First-principles data

2H-YCuO2 [P6_3/mmc], sodium on the copper site, sublattice concentration 1/8 / HSE06 hybrid DFT / theoretical widest band gap in the vicinity of the Fermi level: 3.869 eV / theoretical occupied-unoccupied gap: 3.869 eV; vs measured: undoped YCuO2 (phase not stated): optical gap 3.5 eV
gamma-Ni2SiO4 / r2SCAN meta-GGA / maximum local spin moment: 1.683 μ_B; vs measured: Ni2SiO4 (Pnma): ordered moment 2.08 μB (for Ni, the larger of two sites' moments, at 2 K, by neutron diffraction, on a powder)
Co5Pt4 [I4/mmm], (100) surface, t_film = 7.8 Å / MEAM (force field) / surface energy γ: 2.2 J/m²
ordered Cs0.6Rb0.4I [C2/m], (100) surface, t_film = 15.3 Å / HISS / ionisation energy: 5.8 eV
HfZnGa2 [P4/mmm], neutral vacancy on the hafnium sublattice, 32-atom cell, chemical potentials of the pure elements / GGA-PBEsol / ΔEf: 2.0 eV
CaIn2Ir4Sn4 [I-42m], (001) surface, t_film = 4.8 Å / optB88-vdW / mean density of states in a window of roughly ±0.2 eV centred on EF: 0.995 states/eV per atom
MnPd4 [I4/m] / vdW-DF-C09 (remark: not the ground state) / mean density of states in a window of roughly ±0.2 eV centred on EF: 1.072 states/eV per atom / spin polarization around the Fermi energy: 20.60 % / maximum local spin moment: 4.035 μ_B
In2Ga2AlN5 [C2], (100) surface, t_film = 7.4 Å / HSE06 hybrid DFT / theoretical energy band gap: 1.3 eV
half-Heusler HfRhAs [F-43m] / PET-MAD-S 1.6 (machine-learned potential) / atomic volume: 18 Å³ per atom
Pd3Ag2Hg2 [C2/c] / PET-MAD-S 1.6 (machine-learned potential) / GH: 31.05 GPa / Young's modulus (Voigt–Reuss–Hill average): 85.57 GPa / frequency of the highest optical mode at Γ in the computed cell: 172.5 cm-1 / νH: 0.378 / longitudinal acoustic velocity (polycrystalline average): 3.494 km/s / S-wave velocity of the polycrystalline material: 1.548 km/s
Co3Ga [I4/mmm] / HSE06 hybrid DFT / net magnetic moment μ: 1.2 μB/atom
SrCaSSe [R3m], neutral vacancy on the sulfur sublattice, 28-atom cell, chemical potentials of the pure elements / MACE-MPA-0 (machine-learned potential) / ΔEf: 4.8 eV